First-principles data

When B20 AlPt [P213, cubic] ((111) in-plane biaxial strain of -0.8%) is calculated with GGA-PBEsol, the cell volume per atom is 14.3 Å^3/atom.

We ran r²SCAN on Cd3PbSe4 [Cm, monoclinic] (remark: without LO-TO splitting) and found that its highest Γ-point phonon frequency is 194 cm-1.

We ran WC on Al3InPSb3 [Pmm2, orthorhombic] and found that its directionally averaged hole effective mass (harmonic mean) is 0.147 m_e.

We ran r²SCAN on HP3-silicon disulfide ([001] axis strained uniaxially by -3%) and found that its cell volume per atom is 22.3 Å^3/atom. Measurements on unstrained SiS2 (I-42d) find a volume of 21.34 Å³/atom (diffraction).

We ran HSE on Ru4ZrSi3 [P4/mmm, tetragonal] and found that its calculated VBM–CBM gap is 0.00 eV.

We ran r²SCAN on Zn2CaSi [R-3m, rhombohedral] and found that its average DOS within approximately ±0.2 eV of the Fermi level is 0.408 states/eV per atom, its Fermi-surface average of vF is 6.607 10⁵ m/s, its Drude plasma energy ħω_p averaged over directions is 5.258 eV, its in-plane Drude plasma frequency is 5.413 eV, its c-axis unscreened plasma energy is 4.934 eV and its ρ × λ (directional average) is 13.39 10⁻¹⁶ Ω m².

When Ga2Co3Sr [P6/mmm, hexagonal] is calculated with HSE, the net spin moment is 0.83 μ_B/atom.

When Ta2AgCu [P4mm] is calculated with GGA-PBEsol, the cell volume per atom is 16.1 Å^3/atom.

We ran DFT-LDA on HgRuZr2 [P4/mmm, tetragonal] and found that its average DOS within approximately ±0.2 eV of the Fermi level is 0.714 states/eV per atom and its Fermi-surface average of vF is 3.339 10⁵ m/s.

We ran r²SCANh on Ga5P3As2 [R3m, rhombohedral] (lattice fixed to that of In5P3As2) and found that its calculated VBM–CBM gap is 0.24 eV. Experiment gives unstrained GaAs0.4P0.6 (alloy, F-43m) a band gap of 2.1 eV (300 K).

When cristobalite-type PNO [I212121, orthorhombic] is calculated with DD-r²SCANH, the calculated minimum direct band gap is 8.937 eV.

When Sn2InAg [P4/mmm, tetragonal] is calculated with DFT-LDA, the enthalpy of formation is 0.01 eV per atom.

When A15 SnMo3 [Pm-3n, cubic] is calculated with r²SCAN, the frequency of the lowest Γ-point optical mode (negative values denote imaginary frequencies) is 105.3 cm-1.

When TaHf2Si6 [C222, orthorhombic] is calculated with rSCAN, the enthalpy of formation is -0.46 eV per atom.

We ran optPBE-vdW on YPdGa6 [P4/mmm] and found that its cell volume per atom is 19.2 Å^3/atom.

We ran PBEsol+DMFT on Al4Ir6VTa [I4/mmm, tetragonal] ([001] axis strained uniaxially by -1.2%) and found that its largest screened d-shell local moment in the paramagnetic phase is 0.581 μ_B, its highest instantaneous on-site magnetic moment of the d electrons is 1.955 μ_B and its mass enhancement factor is 1.286.

We ran PET-OMAD-S (machine-learned potential) on ZnRhV [P4/nmm, tetragonal] ((001) in-plane biaxial strain of -2%) and found that its strain energy is 5.417 meV/atom and its average of the two in-plane principal stresses (tension taken as positive) is -3.258 GPa.

When Al4PAs2Sb [I-4, tetragonal] is calculated with r²SCANh, the calculated minimum direct band gap is 1.899 eV.

We ran MACE-MPA-0 (machine-learned potential) on ZrCu4S4 [I-42m, tetragonal] (remark: without LO-TO splitting) and found that its highest Γ-point phonon frequency is 409 cm-1.

When Pb2SnSiO8 [Immm, orthorhombic] is calculated with PET-OMAD-S (machine-learned potential), the cell volume per atom is 12.0 Å^3/atom.

We ran MS0 on cesium iodide [P63/mmc, hexagonal] and found that its calculated VBM–CBM gap is 4.38 eV. As measured, CsI (phase not stated) has a band gap of 6.2 eV (Tl-activated, approximate).

We ran rMS-RPBEl on potassium hexahydridosilicate [P-3m1, trigonal] and found that its CBM effective mass is 0.49 m_e.

When Hg4Se3Te [R3m, rhombohedral] is calculated with SG4, the cell volume per atom is 30.4 Å^3/atom.

When ZnMg5SSe2Te3 [Pm, monoclinic] is calculated with r²SCAN, the CBM effective mass is 0.22 m_e.